{"compound": "2H-YCuO2", "space_group": "P63/mmc", "method": "DFT (PBE)", "magnetic moment [μB per atom]": 0.00}
{"compound": "monoclinic Mg2NiH4", "space_group": "C2/c", "method": "r2SCAN+rVV10", "shear modulus [GPa]": 41, "Young's modulus [GPa]": 101}
{"compound": "tetragonal Rb2KVCl5", "space_group": "P4/mmm", "method": "r2SCAN+rVV10", "calculated band gap [eV]": 2.10}
{"compound": "tetragonal Fe3Co2Ga", "space_group": "P4/mmm", "method": "DFT (r2SCAN)", "formation energy [eV per atom]": -0.19}
{"compound": "orthorhombic LiBC3", "space_group": "Fmmm", "method": "DFT (r2SCAN)", "density [g/cm³]": 2.07, "energy above competing phases [meV/atom]": 47, "cohesive energy [eV/atom]": 6.34, "states at Fermi level [per eV per atom]": 0.022}
{"compound": "rhombohedral Cs3KO2", "space_group": "R-3m", "method": "DFT (r2SCAN)", "formation energy [eV per atom]": -1.10}
{"compound": "bismuthinite (Bi2S3)", "space_group": "Pnma", "measured": "volume = 24.91 Å³/atom (diffraction)", "method": "DFT (PBEsol)", "volume [Å³ per atom]": 24.3}
{"compound": "Sr2CoO2Cl2", "space_group": "I4/mmm", "method": "DFT (r2SCAN)", "formation energy [eV per atom]": -2.45}
{"compound": "LiPb2NbO5", "space_group": "P4mm", "method": "vdW-DF-cx", "volume [Å³ per atom]": 14.8}
{"compound": "orthorhombic K2BaPt2Te4", "space_group": "Immm", "method": "r2SCAN+rVV10", "volume [Å³ per atom]": 31.9}
{"compound": "cubic TiO2", "space_group": "Fd-3m", "measured": "TiO2 (P42/mnm): volume = 10.41 Å³/atom (diffraction)", "method": "DFT (r2SCAN)", "volume [Å³ per atom]": 12.2}
{"compound": "hexagonal Pa3NbSb5", "space_group": "P6_3/mcm", "method": "r2SCAN+rVV10", "formation energy [eV per atom]": -0.61}
{"compound": "SbSCl", "space_group": "Pnma", "method": "r2SCAN+rVV10", "magnetic moment [μB per atom]": 0.00}
{"compound": "orthorhombic Ca2PN3", "space_group": "Cmc2_1", "method": "hybrid DFT (HSE06)", "calculated band gap [eV]": 3.61}
{"compound": "KAgSe", "space_group": "P4/nmm", "method": "hybrid DFT (HSE06)", "calculated least direct gap [eV]": 1.39}
{"compound": "orthorhombic AlOBr", "space_group": "Pmmn", "method": "rev-vdW-DF2", "magnetic moment [μB per atom]": 0.00}